Calculated properties

At the HSE06 hybrid DFT level, tetragonal Ti3ZrBa4O12 (space group I4mm) shows an atomic volume of 13.2 Å^3/atom.
In the lab, TiSe2 (P-3m1) shows a volume of 21.80 Å³/atom (diffraction). According to r²SCAN+rVV10, 1T-TiSe2 (space group P-3m1) has an atomic volume of 22.1 Å^3/atom.
As measured, InKRb2F6 (Fm-3m) has a volume of 18.78 Å³/atom (298 K, diffraction). At the r2SCAN meta-GGA level, cubic InKRb2F6 (space group Fm-3m) shows an atomic volume of 19.0 Å^3/atom.
As measured, Ca2GeO4 (Pnma) has a volume of 14.46 Å³/atom (295 K, diffraction). According to r²SCAN+rVV10, Ca2GeO4 (space group Pnma) has an atomic volume of 14.3 Å^3/atom.